Computed values

* CdPbSe2 [P3m1, #156]: PET-OMat-S (machine-learned potential) formation energy -0.49 eV atom⁻¹
* SnSiS2Te2 [Pm]: PBE+D3(BJ) (remark: doubtful) average Si-site bond length (3 nearest neighbors) 2.370 Å
* Sn3Ge4Te7 [C2/m, #12], (010) in-plane biaxial strain of +3%: DFT (PBE) computed VBM–CBM gap 0.00 eV
* In3P2As [I-4m2, #119]: DFT (LDA) elastic Debye temperature θD 279.0 K
* beta-PbO2 [P42/mnm]: PET-OMAD-S (machine-learned potential) mean atomic volume 14.3 Å³/atom [observed: volume = 13.88 Å³/atom (diffraction)]
* TiNbMo2 [C2/m, #12], +1.5% shear deformation between [001] and [010]: PET-OMat-S (machine-learned potential) strain energy Es 0.619 meV/atom, σ_shear 0.806 GPa
* TaNbO5 [Pm], +2.4% biaxial strain in the (001) plane: DFT (PBEsol) cell parameter a 3.931 Å, b-axis lattice constant 3.945 Å, unit-cell parameter c 6.708 Å, ρ 5.907 g/cm^3, average nearest-neighbor distance ⟨dNN⟩ 1.949 Å, shortest center-to-vertex distance in the Ta coordination polyhedron 1.925 Å
* W2MoO9 [Cmmm, #65], (001) in-plane biaxial strain of -2.25%: HSE06@PBE computed VBM–CBM gap 1.87 eV